Calculated properties

Cu5Ni (space group #123), +0.5% uniaxial strain along [100]
functional: DFT (PBE)
volume: 11.7 Å³ per atom

Al3Cu3Ru2 (space group #187)
functional: DFT (PBE)
volume: 14.6 Å³ per atom

gallium(II) telluride (GaTe) (space group #160)
functional: PET-OMat-S+D3(BJ) (machine-learned potential)
volume: 29.8 Å³ per atom
experimental value: GaTe (C2/m): volume = 29.94 Å³/atom (diffraction)

Ga2InPAs2 (space group #44)
functional: DFT (PBEsol)
volume: 24.0 Å³ per atom

niobium monocarbide (NbC) (space group #194)
functional: DFT (PBE)
volume: 13.2 Å³ per atom
experimental value: NbC (Fm-3m): volume = 11.16 Å³/atom (diffraction)

TaNb5As2P4 (space group Imm2), +1% biaxial strain in the (001) plane
functional: DFT (PBEsol)
volume: 16.2 Å³ per atom

Cd3PbS2Se2 (space group #8), +2% biaxial strain in the (100) plane
functional: DFT (PBEsol)
volume: 28.9 Å³ per atom

β-gallium(III) oxide, +1% uniaxial strain along [010]
functional: GFN1-xTB (tight binding)
volume: 11.2 Å³ per atom
experimental value: unstrained Ga2O3 (C2/m): volume = 10.44 Å³/atom (273 K, diffraction)

CuAgTi2 (space group #99)
functional: PET-MAD-S 1.6 (machine-learned potential)
volume: 15.6 Å³ per atom

In3Au3Ti2 (space group #38), at 3 GPa
functional: DFT (PBEsol)
volume: 17.9 Å³ per atom

WTaN2 (space group #25), +1.5% biaxial strain in the (100) plane
functional: rev-vdW-DF2
volume: 10.7 Å³ per atom

AgTaO3 (space group Pm-3m), -3% biaxial strain in the (001) plane
functional: DFT (r2SCAN)
volume: 11.9 Å³ per atom
experimental value: unstrained AgTaO3 (R3c): volume = 12.10 Å³/atom (diffraction)